Computed values

crystal	space group	case	method	calculated widest gap near the Fermi level [eV]	calculated gap between filled and empty levels [eV]	experiment
ordered Ge$_{0.5}$Si$_{0.5}$O$_2$	No. 14	neutral Vac$_{\mathrm{O}}$ (next to 1 Ge and 2 Si), 36-atom host supercell	PBE0@PBE	4.721	4.721	-
ordered Hf$_{0.75}$Zr$_{0.25}$O$_2$	No. 121	neutral Hf$_{\mathrm{i}}$, 24-atom host supercell	HSE06@PBE	2.841	0.921	-
SD-Li$_2$PNO$_2$	-	C$_{\mathrm{N}}$, 25% C doping	AM05	4.379	0.941	-
rock-salt KI	-	Se$_{\mathrm{I}}$, 1/16 substitution	PBE	3.250	0.000	undoped KI (rocksalt, Fm-3m): band gap = 6.2 eV